First-principles data

| Crystal | Space group | Case | Theory | Result | experiment |
|---|---|---|---|---|---|
| sodium cobalt zirconium fluoride NaCoZr₂F₁₁ | C2/m | +2% uniaxial strain along [010] | PBEsol | longest F bond length in the first coordination shell 2.506 Å; mean transverse normal strain -0.304 % | - |
| ε-indium(II) selenide | - | -1.5% biaxial strain in the (0001) plane | r2SCAN+rVV10 | calculated E_g (direct) 0.989 eV | unstrained InSe (P-6m2): band gap = 1.31 eV (4 K, near-band-edge photoluminescence peak) |
| rocksalt titanium(IV) carbide | Fm3̄m | - | PBE | atomic volume 10.2 Å3/atom | volume = 10.13 Å³/atom (diffraction) |
| Pb2CuO3 | Immm | - | PBEsol | heat of formation -0.97 eV/atom | - |